Simulation summary

| Formula | Space group | System | experiment | Method | Remark | Result |
|---|---|---|---|---|---|---|
| BaB6 | Pm-3m | - | - | PET-OMat-S (machine-learned potential) | - | lowest optical phonon frequency at Γ (imaginary shown as negative) 179.0 cm⁻¹ |
| NaCoO2 | C2/m | - | - | MACE-MPA-0 (machine-learned potential) | doubtful: it relaxed to a cell whose proportions differ from the given one's by over 8% | lowest optical phonon frequency at Γ (imaginary shown as negative) 159.6 cm⁻¹ |
| Pb$_3$SSe$_2$ | No. 139 | - | - | LDA | doubtful: it includes the strain energy of another functional's geometry | formation energy per atom -0.5 eV per atom |
| Pb$_3$S$_2$Se | No. 164 | - | - | WC | doubtful | hole effective mass m$_h$* harmonically averaged over directions 0.107 m₀ |
| SiO2 | Pna21 | -1.5% uniaxial strain along [001] | - | MACE-MPA-0 (machine-learned potential) | - | E$_{strained}$ − E$_{unstrained}$ 0.645 meV per atom; longitudinal stress in uniaxial tension (+) or compression (−) -0.919 GPa |
| BiSbTe$_3$ | No. 5 | - | - | r2SCAN | - | electron effective mass m* 0.33 m₀ |
| HfNb$_3$Si$_3$Ge | No. 6 | - | - | MACE-MPA-0 (machine-learned potential) | without LO-TO splitting | highest optical phonon frequency at Γ 398 cm⁻¹ |
| cubic perovskite SrTiO$_3$ | - | at p = 8 GPa | SrTiO3 (cubic perovskite, Pm-3m) at ambient pressure: highest zone-centre phonon = 544 cm⁻¹ (single crystal, 300 K, infrared ellipsometry) | rigid-ion Morse (force field) | without LO-TO splitting | highest optical phonon frequency at Γ 736 cm⁻¹ |
| Ba$_3$SrZr$_2$O$_8$ | No. 38 | uniaxially strained by +1.5% along [001] | - | PBEsol | doubtful | electron effective mass m* 0.52 m₀ |
| ordered In$_{0.5}$Ga$_{0.5}$As | No. 156 | - | - | PBEsol | doubtful | shear modulus (VRH average) 30.19 GPa; Young's modulus (Voigt–Reuss–Hill average) 77.59 GPa; elastic stiffness constant C$_{11}$ 100.4 GPa; elastic stiffness constant C$_{12}$ 45.00 GPa; elastic stiffness constant C$_{13}$ 30.52 GPa; elastic stiffness constant C$_{33}$ 129.7 GPa |
| PbGeO$_2$ | No. 8 | - | - | rev-vdW-DF2 | - | density 7.368 g/cc; average nearest-neighbour interatomic distance 1.999 Å; a-axis length 4.974 Å; lattice parameter b 4.861 Å; lattice constant c 11.63 Å; lattice parameter β (conventional cell) 91.32 degrees |
| vacancy-ordered double perovskite Cs2PdI6 | - | +1% axial strain in the [110] direction | - | PBEsol | without LO-TO splitting | highest optical phonon frequency at Γ 201 cm⁻¹ |
| InTaO$_4$ | No. 65 | biaxially strained by +1% in the (100) plane | unstrained InTaO4 (P2/c): highest zone-centre phonon = 829 cm⁻¹ (powder, Raman scattering) | PBE | without LO-TO splitting | highest optical phonon frequency at Γ 763 cm⁻¹ |
| GePdO$_2$ | No. 74 | - | - | MACE-MPA-0 (machine-learned potential) | doubtful: it relaxed to a cell whose proportions differ from the given one's by over 8% | highest Gamma-point phonon wavenumber of the calculated cell 584.0 cm⁻¹ |
| Cd2MgSe3 | P3m1 | +3% uniaxial strain along [1-100] | - | PBEsol | - | a-axis length 4.350 Å; lattice constant c 10.34 Å; density 4.875 g/cc; average nearest-neighbour interatomic distance 2.605 Å; shortest Cd–neighbor distance in the first coordination shell 2.629 Å; longest Cd bond length in the first coordination shell 2.640 Å |
| LaSb5O12 | R-3m | +0.5% biaxial strain in the (0001) plane | - | PET-OMat-S (machine-learned potential) | - | E$_{strained}$ − E$_{unstrained}$ 0.523 meV per atom; avg. in-plane stress (+ = tension) 1.135 GPa |